Simulation summary

WC predicts that LaPt5 (space group P6/mmm) (+5.4% shear strain between [1-100] and [11-20]) (remark: doubtful) has an electronic density of states near the Fermi level (within about 0.2 eV) of 0.719 states/eV per atom.
PET-OMat-S (machine-learned potential) gives MgCo3Ni3Sn6 (space group Cmm2, No. 35) (+0.8% (001) biaxial strain) a volume of 17 A^3/atom.
PBEsol gives NaTiNBr (space group R3m) a volume of 16 A^3/atom.
PET-OMat-S (machine-learned potential) gives SiO2 (space group P6422) (+3% biaxial strain in the (0001) plane) a volume of 14 A^3/atom. In the lab, unstrained SiO2 (P6222) shows a volume of 13.23 Å³/atom (diffraction).
PET-OMat-S (machine-learned potential) predicts that indium phosphide (space group R-3m, No. 166) has a volume of 27 A^3/atom. Measurements on InP (F-43m) find a volume of 25.41 Å³/atom (diffraction).
PBE predicts that SnSiN2O (space group Cc, No. 9) has an electron effective mass m* of 0.42 m_0.
WC gives ordered Mg0.75Hg0.25F2 (space group C2/m, No. 12) a lowest zone-center optical phonon frequency (negative if imaginary) of 53.31 cm⁻¹.
PBEsol gives IrPt (space group R-3m, No. 166) an electronic density of states near the Fermi level (within about 0.2 eV) of 1.315 states/eV per atom and a Fermi velocity averaged over the Fermi surface of 4.877 10⁵ m/s.
optB88-vdW predicts that gallium phosphide (at the lattice parameters of GaAs) has a G_VRH of 40.40 GPa, an E_Hill of 88.74 GPa, a c11 of 79.62 GPa, a c12 of 15.42 GPa and a c44 of 47.12 GPa. When GaP (zincblende, F-43m) is measured, the C12 is 62.53 GPa (single crystal, 300 K, n-type, 1-8e16 cm-3). When unstrained GaP (F-43m) is measured, the shear modulus is 56.5 GPa and the Young's modulus is 139 GPa (polycrystal, 298 K). When unstrained GaP (cubic ZnS structure, F-43m) is measured, the C11 is 141.2 GPa. When unstrained GaP (zincblende, F-43m) is measured, the C44 is 70.3 GPa (300 K).
PBE predicts that KMo3Te3 (space group P63/m, No. 176) has a volume of 28 A^3/atom.
SevenNet-l3i5+D3(BJ) (machine-learned potential) predicts that wurtzite cadmium telluride (space group P63mc, No. 186) (-1% (11-20) biaxial strain) has a volume of 35 A^3/atom. As measured, unstrained CdTe (F-43m) has a volume of 34.01 Å³/atom (diffraction).
PET-OMAD-S (machine-learned potential) gives Ge7C (space group C2/m, No. 12) a Debye temperature from elastic constants of 358.8 K.
PBEsol gives zinc-blende AlP (space group F-43m) (+0.8% biaxial strain in the (111) plane) an electron effective mass m* of 0.33 m_0.
HSE06@PBE predicts that RbAgIn2Br8 (space group P-1, No. 2) has a computed bandgap energy of 2.0 eV.
rev-vdW-DF2 gives a nanosheet of ordered GeS0.25Se0.25Te0.5 (+3.2% equibiaxial in-plane strain) a VBM depth below vacuum of 4.9 eV.
PBE+D3(BJ) gives a nanosheet of CuSnO2 an E_f of -0.7 eV atom⁻¹.
PET-OMAD-S (machine-learned potential) predicts that NbMo (space group Cmmm, No. 65) (shear strain of +2.25% between the [010] and [100] directions) (remark: without LO-TO splitting) has a highest-frequency Γ mode without LO–TO splitting of 236 cm⁻¹.
PBE gives YTiFe2Co2 (space group Imm2) (on the lattice of YHfFe2Co2) (remark: doubtful) a mean nearest-neighbour distance of 2.592 angstrom and a mean Ti-site bond distance (CN = 16) of 2.967 angstrom.
PBEsol gives LaY2ScO6 (space group P3m1) a computed bandgap energy of 3.5 eV.
PBE gives Ca3FeBSi2 (space group C2/m, No. 12) an E_f of -0.2 eV atom⁻¹.
PET-OMAD-S (machine-learned potential) predicts that Cu2ZrP2 (space group P-3m1) (-2.4% uniaxial strain along [0001]) has an energy difference ΔE with respect to the unstrained lattice of 5.077 meV atom⁻¹ and a uniaxial stress (tension positive) of -4.574 GPa.
PET-OMAD-S+D3(BJ) (machine-learned potential) gives WMo2S6 (space group P3m1, No. 156) (uniaxial strain ∥ [11-20]: -2%) a volume of 16 A^3/atom.
MS2 gives HfNbO4 (space group P-4m2, No. 115) an electronic density of states near the Fermi level (within about 0.2 eV) of 0.671 states/eV per atom.
PBE+D4 gives ordered In0.25Ga0.75As (space group P1, No. 1) (Cm-type order, 42% pairs of dissimilar atoms) a computed bandgap energy of 0.0 eV. Experiment gives In0.25Ga0.75As (alloy, F-43m) a band gap of 1.18 eV (film, strained on GaAs, optical measurement).